Q: What does PBEsol+SOC give for cadmium replacing indium (site 1 of 2) in indium vanadate-I (1 in 4)?
A: The net magnetic moment of the simulation cell (spin only) is 0.999 Bohr magnetons, the maximum spin magnetic moment on a single atom is 0.332 Bohr magnetons and the largest orbital moment magnitude on any atom is 0.002 Bohr magnetons.

Q: What does MS-PBEl give for phosphorus replacing tellurium (site 1 of 2) in Zr3SSe3Te2 [P3m1] (1 in 8)?
A: The DOS within ~0.4 eV of EF is 0.205 states/eV per atom.

Q: What does DFT-HSE06 give for the (11-20) surface of MgSc2MnO6 [R-3] (7.9 Å film)?
A: The ionization energy is 6.92 eV.

Task: estimate the DFT (LDA) result for chlorine replacing tellurium (5-fold site) in Sc3Te4 [Cmmm] (1 in 16).
Answer: DOS within ~0.4 eV of EF 0.464 states/eV per atom

Task: estimate the DFT-PBEsol result for cadmium replacing palladium in TiPt9Pd2 [P4/mmm] (1 in 4).
Answer: DOS within ~0.4 eV of EF 1.000 states/eV per atom

Q: What does N12-SX give for InGa3Al2N6(10-10) [P31m] (4.8 Å film)?
A: The CBM depth below vacuum is 3.50 eV.

Q: What does DFT-PBEsol give for HfMoN2(11-20) [P-6m2] (8.8 Å film)?
A: The DOS within ~0.2 eV of EF is 0.452 states/eV per atom.

Task: estimate the r²SCAN+rVV10 result for Ti2Nb4Ni9 [Cm].
Answer: mean atomic volume 13.0 Å^3/atom

Task: estimate the DFT-PBEsol result for Be2Zn2Te3Se [Pm].
Answer: theoretical density 5.391 g/cm3, mean NN distance 2.405 Å, unit-cell parameter a 6.670 Å, unit-cell edge length b 4.020 Å, c-axis lattice parameter 7.013 Å and cell angle beta (conventional cell) 90.23 deg

Task: estimate the optB88-vdW result for Hf3SiN(110) [Cmcm] (9.6 Å film).
Answer: DOS within ~0.2 eV of EF 0.670 states/eV per atom

Task: estimate the r²SCAN+D4 result for S substituting for F in CsSrF3 [Pm-3m] (1 in 21) (remark: doubtful: it includes the strain energy of another functional's geometry).
Answer: energy of substitution 5.42 eV

Q: What does PET-MAD-S 1.6 (machine-learned potential) give for Ta3Au [P4/mmm]?
A: The mean atomic volume is 17.7 Å^3/atom.
Measurements on Ta3Au (Pm-3n) find a volume of 17.78 Å³/atom (diffraction).

Task: estimate the DFT-r2SCAN result for NiAu4Ag(110) [P4/mmm] (8.1 Å film).
Answer: WF 4.94 eV

Q: What does DFT-PBEsol give for wurtz-stannite copper zinc silicon sulfide?
A: The ΔHf is -0.59 eV/atom.

Task: estimate the WC result for Ti5Ga [P2/m].
Answer: computed Eg 0.00 eV

Task: estimate the DFT-r2SCAN result for bismuth replacing zirconium (next to 3 C and 3 N) in Hf5Zr2C3N4 [Cm] (1 in 6).
Answer: DOS within ~0.4 eV of EF 0.219 states/eV per atom

Q: What does HISS+SOC give for the (110) surface of Pb4SSe2Te [P4/mmm] (9.2 Å film)?
A: The ionization energy is 4.66 eV.

Q: What does DFT-r2SCAN give for a neutral nitrogen interstitial in Au4InP10 [R3m] (30-atom cell, from the pure elements)?
A: The E_f is 1.50 eV.

Q: What does SOGGA give for aluminum replacing tin in a sheet of SnAt2 (1 in 12)?
A: The ionization energy is 4.35 eV.

Task: estimate the DFT-PBEsol result for cadmium replacing copper in RbCuTe3 [C2/c] (1 in 6).
Answer: energy of substitution -0.31 eV

Q: What does vdW-DF-C09 give for the (110) surface of Y2ZnAl [Fm-3m] (5.0 Å film)?
A: The WF is 2.74 eV.

Task: estimate the r²SCAN+D3(BJ) result for chlorine replacing sulfur (site 6 of 6) in Mo3ReS6Te2 [P1] (1 in 12).
Answer: unit-cell parameter a 3.234 Å, unit-cell edge length b 5.642 Å, c-axis lattice parameter 13.47 Å, average distance from the dopant site to its 3 nearest neighbors 2.515 Å and change in average atomic volume 0.583 %

Task: estimate the MACE-MPA-0 (machine-learned potential) result for Ti4Ni2Al5 [P2/m] (remark: doubtful: it relaxed to a cell whose proportions differ from the given one's by over 8%).
Answer: bulk modulus B0 113 GPa

Q: What does DFT-PBEsol give for MgZnO2(100) [P4/nmm] (4.5 Å film)?
A: The ionization energy is 4.36 eV.

Task: estimate the r²SCAN+D3(BJ) result for TaMo3Se6Te2 [P-6m2] (remark: doubtful: the cell's symmetry or starting geometry may have kept it from a lower structure).
Answer: DOS within ~0.4 eV of EF 0.261 states/eV per atom

Q: What does DFT-r2SCAN give for V3CoNi2Si3(11-20) [P3m1] (3.7 Å film) (remark: doubtful)?
A: The WF is 4.38 eV.

Task: estimate the MS-PBEl result for selenium replacing arsenic in rock-salt indium arsenide [Fm-3m] (1 in 16) (remark: doubtful: it includes the strain energy of another functional's geometry).
Answer: energy of substitution -0.97 eV

Task: estimate the r²SCAN+SOC result for germanium replacing carbon (site 6 of 6) in Ta2NbSi3C6 [P3m1] (1 in 24).
Answer: DOS within ~0.4 eV of EF 0.211 states/eV per atom

Task: estimate the DFT-PBEsol result for V9Cu [Cmmm].
Answer: DOS within ~0.2 eV of EF 1.393 states/eV per atom

Q: What does GFN1-xTB (tight binding) give for tellurium replacing selenium in Mo3VS6Se2 [Imm2] (1 in 4) (remark: doubtful: it relaxed to a cell whose proportions differ from the given one's by over 8%)?
A: The DOS within ~0.4 eV of EF is 0.671 states/eV per atom.

Q: What does DFT-r2SCAN give for Cu6AsPS4Se4 [Amm2]?
A: The mean interatomic distance between phosphorus and its 4 nearest neighbouring atoms is 2.194 Å.

Task: estimate the DFT-r2SCAN result for GaAl4N2P3(100) [I-4m2] (3.6 Å film).
Answer: surface energy σ 0.76 J m⁻²